{"formula": "WSnS2Te2", "sg": "P1", "case": "selenium substituting for sulfur (site 1 of 4), 1 out of 8", "xc": "vdW-DF2", "DOS within ~0.4 eV of EF [states/eV per atom]": 0.377}
{"formula": "Tl2TcF6", "sg": "P-3m1", "case": "mercury substituting for thallium, 1 out of 6", "xc": "r2SCAN meta-GGA", "remark": "doubtful: the average over energy may be far from the value at the Fermi level itself, and can even change the other way", "DOS within ~0.4 eV of EF [states/eV per atom]": 0.926}
{"formula": "Co3Pt5", "sg": "P4/mmm", "xc": "DFT (PBEsol)", "DOS within ~0.4 eV of EF [states/eV per atom]": 1.081, "spin polarization around the Fermi energy [%]": -44.51, "largest atomic spin magnetic moment [Bohr magnetons]": 1.984}
{"formula": "MgLa2Si2", "sg": "P4/mbm", "xc": "HSE06 hybrid DFT", "DOS within ~0.4 eV of EF [states/eV per atom]": 0.291}
{"formula": "BaCa2LaNi", "sg": "P4/mmm", "case": "neutral lanthanum on the barium site, 30-atom supercell", "xc": "HSE06 hybrid DFT", "DOS within ~0.4 eV of EF [states/eV per atom]": 0.722}
{"formula": "TaMoN2", "sg": "P2", "xc": "optB88-vdW", "DOS within ~0.4 eV of EF [states/eV per atom]": 0.399}
{"formula": "LuFe4Al8", "sg": "I4/mmm", "xc": "optB88-vdW", "DOS within ~0.4 eV of EF [states/eV per atom]": 0.572, "spin polarization around the Fermi energy [%]": -22.41, "largest atomic spin magnetic moment [Bohr magnetons]": 1.345, "experiment": "ordered moment = 1.3 μB (for Fe)"}
{"formula": "MnAu3", "sg": "Fmmm", "case": "neutral manganese on the gold site (site 1 of 3), 32-atom supercell", "xc": "r2SCAN meta-GGA", "DOS within ~0.4 eV of EF [states/eV per atom]": 0.314, "spin polarization around the Fermi energy [%]": -5.10, "net spin magnetic moment per cell [Bohr magnetons]": 4.032, "largest atomic spin magnetic moment [Bohr magnetons]": 4.425}
{"formula": "Ni9Si2Sb", "sg": "P4/mmm", "xc": "DFT-LDA", "DOS within ~0.4 eV of EF [states/eV per atom]": 0.570}
{"formula": "CdMo11Ir4", "sg": "I41/amd", "case": "distant dopant pair", "xc": "HSEsol", "DOS within ~0.4 eV of EF [states/eV per atom]": 0.822}
{"formula": "CmO", "sg": "Fm-3m", "xc": "HSE06 hybrid DFT", "remark": "not the ground state; doubtful", "DOS within ~0.4 eV of EF [states/eV per atom]": 0.365, "spin polarization around the Fermi energy [%]": -20.03}
{"formula": "Pt3In2", "sg": "P63/mmc", "case": "Ca substituting for Pt, 1 in 24", "xc": "DFT (PBEsol)", "DOS within ~0.4 eV of EF [states/eV per atom]": 0.262}
{"formula": "HfTaC2", "sg": "R-3m", "case": "neutral Hf vacancy, 28-atom cell", "xc": "r2SCAN meta-GGA", "DOS within ~0.4 eV of EF [states/eV per atom]": 0.184}
{"formula": "AlB2-type magnesium diboride", "case": "titanium substituting for magnesium, 1 out of 8", "xc": "HSE06 hybrid DFT", "DOS within ~0.4 eV of EF [states/eV per atom]": 0.178}
{"formula": "La6As2SbBi3", "sg": "P-1", "case": "phosphorus substituting for bismuth (site 2 of 2), 1 out of 9", "xc": "HSE06 hybrid DFT", "DOS within ~0.4 eV of EF [states/eV per atom]": 0.102}
{"formula": "Sr2Pt2Sn", "sg": "P-1", "case": "zirconium substituting for strontium, 1 out of 12", "xc": "DFT (PBEsol)", "DOS within ~0.4 eV of EF [states/eV per atom]": 0.528}
{"formula": "Pt3Au2", "sg": "P-3m1", "xc": "rMS-RPBEl", "DOS within ~0.4 eV of EF [states/eV per atom]": 0.959}
{"formula": "Au4Cu", "sg": "I4/mmm", "case": "neutral gold on the copper site, 25-atom supercell", "xc": "HSE06 hybrid DFT", "remark": "doubtful", "DOS within ~0.4 eV of EF [states/eV per atom]": 0.211}
{"formula": "Sn2Si7C3", "sg": "Cm", "xc": "MS2", "DOS within ~0.4 eV of EF [states/eV per atom]": 0.152}
{"formula": "TaCr2", "sg": "Fd-3m", "xc": "HSE12s", "DOS within ~0.4 eV of EF [states/eV per atom]": 0.617}
{"formula": "VPt3", "sg": "Pm-3m", "case": "yttrium substituting for vanadium, 1 out of 8", "xc": "DFT (PBEsol)", "DOS within ~0.4 eV of EF [states/eV per atom]": 0.955, "spin polarization around the Fermi energy [%]": 63.16, "largest atomic spin magnetic moment [Bohr magnetons]": 1.448}
{"formula": "HfZrV4", "sg": "F-43m", "case": "neutral vanadium on the zirconium site, 24-atom supercell", "xc": "HSE06 hybrid DFT", "DOS within ~0.4 eV of EF [states/eV per atom]": 1.515}
{"formula": "Sc7Si2Te2", "sg": "Imm2", "case": "bromine substituting for tellurium (7-fold site), 1 out of 6", "xc": "DFT (PBEsol)", "DOS within ~0.4 eV of EF [states/eV per atom]": 1.022}
{"formula": "La2Ir4RhGe3", "sg": "P-4m2", "case": "neutral Ir-on-Ge antisite (4-fold site), 30-atom cell", "xc": "DFT (PBEsol)", "DOS within ~0.4 eV of EF [states/eV per atom]": 0.636}